Simulation summary

Crystal & Space group & Theory & Result & experimental value \\
\hline
FeCl3 & C2/m & r²SCAN & E$_f$ -1.1 eV/atom & FeCl3 (R-3): formation enthalpy = -399 kJ/mol (298 K) \\
boron triiodide & P6$_3$/m & HSE06+D3 & volume per atom 36 Å^3/atom & volume = 38.96 Å³/atom (diffraction) \\
MgNa$_2$GeS$_4$ & I$\bar{4}$ & HSE06 & computed minimum direct band gap 3.99 eV & - \\
Ru$_5$LaAs$_3$ & Cmcm & r²SCAN & volume per atom 17 Å^3/atom & - \\
ReV & Pm$\bar{3}$m & r²SCAN & elastic shear modulus 154 GPa; E 395 GPa & - \\
double perovskite MgBa$_2$TeO$_6$ & - & HSE06 & computed electronic band gap 3.9 eV & - \\
Ho$_2$B$_3$F$_{15}$ & P6$_3$/mmc & HSE06 & E$_f$ -3.4 eV/atom & - \\
Na$_3$La$_2$B$_3$O$_9$ & C2 & r²SCAN & ρ$_{calc}$ 4.10 g/cm3; cohesive energy of the solid 6.11 eV/atom & - \\